Calculated properties

| compound | space group | system | functional | result | measured |
|---|---|---|---|---|---|
| RuPd2NiSi4 | Pm, No. 6 | - | r²SCAN-L | D(E) averaged from about 0.2 eV below to about 0.2 eV above EF 0.236 states/eV per atom | - |
| ilmenite-type CdSnO3 | - | -1.2% uniaxial strain along [1-100] | HSE06 hybrid DFT | calculated band gap Eg 2.85 eV | unstrained CdSnO3 (ilmenite, R-3): band gap 3.07 eV |
| Mg4Pt2Ag | R-3m, No. 166 | -2.4% biaxial strain in the (0001) plane, other dimensions held | HSE06 hybrid DFT | calculated band gap Eg 0.00 eV | - |
| KYS2 | R-3m, No. 166 | - | r2SCAN meta-GGA | hole effective mass (harmonic mean over directions) 0.600 m₀; shear modulus (VRH average) 30.85 GPa; VRH Young's modulus 75.98 GPa; elastic constant C11 98.98 GPa; elastic constant C12 26.23 GPa | - |
| fct FePt | - | - | DFT-LDA | volume per atom 13.0 Å³ per atom | volume 13.70 Å³/atom (diffraction) |
| Co3GeSi | Cmcm | -2.4% biaxial strain in the (001) plane | DFT (PBEsol) | D(E) averaged from about 0.2 eV below to about 0.2 eV above EF 0.540 states/eV per atom; DOS spin polarization near EF -2.13 %; largest atomic spin magnetic moment 0.594 μ_B; average of the two in-plane principal stresses (tension taken as positive) -8.451 GPa | - |
| SnSeTe | C2/m, No. 12 | +1% biaxial strain in the (100) plane, other dimensions held | DFT (PBEsol) | energy difference ΔE with respect to the unstrained lattice 1.864 meV per atom; average of the two in-plane principal stresses (tension taken as positive) 1.071 GPa | - |
| Ca3Al2P4 | C2/c | - | rMS-RPBEl | ΔHf -1.04 eV/atom | - |
| Pt3Se4Te2 | Cm, No. 8 | at 6 GPa | HSE06+D3(BJ) | D(E) averaged from about 0.2 eV below to about 0.2 eV above EF 0.196 states/eV per atom | - |
| Li5PTe | P4/mmm, No. 123 | on the lattice of Li5PSe | DFT (PBEsol) | electron effective mass m* 0.43 m₀ | - |
| Hf2Ni2Au | P4/mbm, No. 127 | - | SevenNet-l3i5 (machine-learned potential) | shear modulus (VRH average) 45.74 GPa; VRH Young's modulus 125.4 GPa; elastic constant C11 218.5 GPa; elastic constant C12 140.6 GPa; elastic constant C13 131.0 GPa; elastic constant C33 211.0 GPa | - |
| Y2AsBi | P4/mmm, No. 123 | on the lattice of Y2AsSb | sX-LDA | calculated band gap Eg 0.00 eV | - |
| Ir2Co5 | R-3m, No. 166 | - | DFT (PBEsol) | volume per atom 11.8 Å³ per atom | - |
| Ti6NbAl5 | P2/m, No. 10 | - | r2SCAN meta-GGA | density ρ 4.362 g/cm^3; average nearest-neighbour interatomic distance 2.779 Å; unit cell dimension a 4.750 Å; length of lattice vector b 5.940 Å; lattice parameter c 6.996 Å; lattice angle β of the conventional cell 96.66 deg | - |
| C4H7I2NS2 | Cc, No. 9 | +1.6% uniaxial strain along [010] | r2SCAN meta-GGA | volume per atom 16.0 Å³ per atom | unstrained C4H7I2NS2 (Cc): volume 15.58 Å³/atom (293 K, diffraction) |
| Be2Si2BiAs3 | C2, No. 5 | - | SevenNet-l3i5 (machine-learned potential) | lowest q = 0 optical phonon frequency ν_opt (minus sign if imaginary) 76.71 cm⁻¹ | - |